Ta$_{6}$Ni$_{2}$C$_{3}$S$_{6}$ (space group P$\bar{3}$m1), compare: mixture by RPBE against the same mixture → E$_{RPBE}$(compound) − E$_{RPBE}$(competing-phase mixture) 7 meV/atom
ordered Na$_{0.5}$Li$_{1.5}$SO$_{4}$ (space group P$\bar{3}$) by HSE06 → atomic volume 11 Å^3/atom
pyrochlore cadmium osmate by r2SCAN with spin-orbit coupling, self-consistent → magnetic anisotropy energy density K calculated self-consistently with r²SCAN 0.22 MJ/m³, magnetocrystalline anisotropy energy (MAE) per magnetic atom from self-consistent r²SCAN calculations 0.091 meV
Pt$_{2}$MgCs$_{2}$Se$_{4}$ (space group Fmmm) by HSEsol → theoretical minimum direct band gap 2.09 eV, mass density 6.14 g/cm³
spinel iron(II) orthogermanate by r2SCAN → mass density 5.60 g/cm³, energy relative to competing phases 66 meV/atom, cohesive energy 5.06 eV atom⁻¹, density of states at the Fermi level 0.48 per eV per atom [observed: density 5.55 g/cm³ (spinel)]
CuRaO$_{2}$ (space group Cmcm) by r2SCAN → mass density 7.73 g/cm³, energy relative to competing phases -35 meV/atom, cohesive energy 4.51 eV atom⁻¹
zinc aluminum sulfide (ZnAl$_{2}$S$_{4}$) (space group I$\bar{4}$) by PBE → atomic volume 21 Å^3/atom [observed: ZnAl2S4 (Fd-3m): volume 17.88 Å³/atom (diffraction)]
NiSr$_{2}$H$_{4}$ (space group P$\bar{3}$m1) by DD-r2SCANH with spin-orbit coupling → DD-r²SCANH E$_{g}$(min. direct) − E$_{g}$(fundamental) 0.00 eV
LiOsWO6 (space group Pbcn) by r2SCAN → net magnetic moment μ 0.0 μB per atom
Sr4MnO5 (space group I4/m) by r2SCAN+U → mass density 5.07 g/cm³
PdCu4 (space group I4/m) by r2SCAN → ΔH$_{f}$ -0.1 eV atom⁻¹
TiCo$_{3}$La$_{4}$O$_{12}$ (space group P$\bar{1}$) by r2SCAN+U → maximum local moment m$_{max}$ 2.89 Bohr magnetons, saturation magnetization 0.05 T
CoO4Ta (space group Cmm2, no. 35) by r2SCAN+U → atomic volume 10 Å^3/atom
MgHgI2 (space group P-3m1) by HSE06 → theoretical band gap 3.1 eV
Ruddlesden–Popper Ta$_{2}$SrLi$_{2}$O$_{7}$ (space group I4/mmm) by r2SCAN+rVV10 → shear modulus 87 GPa, tensile modulus 210 GPa
Mn$_{2}$K$_{7}$O$_{6}$I$_{3}$ (space group P$\bar{6}$) by r2SCAN → atomic volume 32 Å^3/atom
CsNaBaO2 (space group P-3m1) by rev-vdW-DF2 → theoretical band gap of the free-standing monolayer 0.49 eV
geikielite (magnesium metatitanate) (space group R$\bar{3}$) by r2SCANh → theoretical minimum direct band gap 5.04 eV, mass density 3.93 g/cm³, energy relative to competing phases -19 meV/atom [observed: band gap 3.7 eV (geikielite), density 3.91 g/cm³ (298 K)]
B20 NiSi (space group P213) by r2SCAN → bulk elastic modulus 203 GPa [observed: bulk modulus 161 GPa (powder, diamond anvil cell XRD at room temperature)]
CuSeS$_{8}$ (space group C2) by PBE → ΔH$_{f}$ 0.0 eV atom⁻¹
Hf5GaTe2 (space group I4/mcm) by r2SCAN+rVV10 → mass density 12.49 g/cm³, energy relative to competing phases 65 meV/atom, cohesive energy 5.74 eV atom⁻¹, density of states at the Fermi level 0.66 per eV per atom
Ni$_{3}$FeNdB (space group P6/mmm) by r2SCAN (remark: 4f moments left out) → maximum local moment m$_{max}$ 2.99 Bohr magnetons, saturation magnetization 0.48 T, absolute value of the spin polarization at E$_{F}$ 35 %, FM stabilisation energy against the most favourable competing order 14 meV per magnetic atom
Zn$_{14}$Ni$_{9}$Mg$_{6}$ (space group Fm$\bar{3}$m) by the learned potential PET-OMATPES, at its own relaxed structure and not DFT's → MLIP-relaxed volume 13.95 Å^3/atom, formation energy ΔE$_{f}$ with structures relaxed and evaluated by a machine-learned interatomic potential -0.217 eV atom⁻¹, ML-potential decomposition energy (negative if stable, all structures relaxed with the same potential) 38 meV/atom
Na$_{5}$KO$_{3}$ (space group P3m1) by HSE06 → net magnetic moment μ 0.0 μB per atom